DFT results

Task: estimate the MACE-MPA-0 (machine-learned potential) result for N₆PVZn₄ (space group #8).
Answer: volume 11 Å^3/atom

Task: estimate the DFT-PBEsol result for BaC₂Fe₂ (space group #139).
Answer: volume 13 Å^3/atom

Q: What does SOGGA give for Ca₄CdMgPd₄ (space group #12)?
A: The volume is 22 Å^3/atom.

Q: What does DFT-PBEsol give for ordered Mg₀.₅Hg₀.₅O (space group #166)?
A: The volume is 13 Å^3/atom.

Q: What does HSE06+D3(BJ) give for HfSe₄Te (space group #12)?
A: The volume is 25 Å^3/atom.

Q: What does r2SCAN+SOC give for AsCsKMg₂Sb (space group #44)?
A: The volume is 33 Å^3/atom.

Task: estimate the DFT-PBEsol result for zinc-blende SZn (space group #216) ((111)-plane biaxial strain: -3%).
Answer: volume 18 Å^3/atom
As measured, unstrained SZn (F-43m) has a volume of 20.51 Å³/atom (diffraction).

Q: What does PET-OMat-S (machine-learned potential) give for BiCsKLi (space group #160)?
A: The volume is 46 Å^3/atom.

Task: estimate the PET-OMat-S (machine-learned potential) result for SrCa2O3 (space group P-3m1) (at 6 GPa).
Answer: volume 14 Å^3/atom

Q: What does rVV10 give for PtS₃Se₃Sn₂ (space group #1)?
A: The volume is 24 Å^3/atom.

Task: estimate the DFT-r2SCAN result for AgCs₄Cu₃ (space group #25) ((001)-plane biaxial strain: -1%).
Answer: volume 40 Å^3/atom

Task: estimate the HISS result for InPSc₂Y (space group #123).
Answer: volume 25 Å^3/atom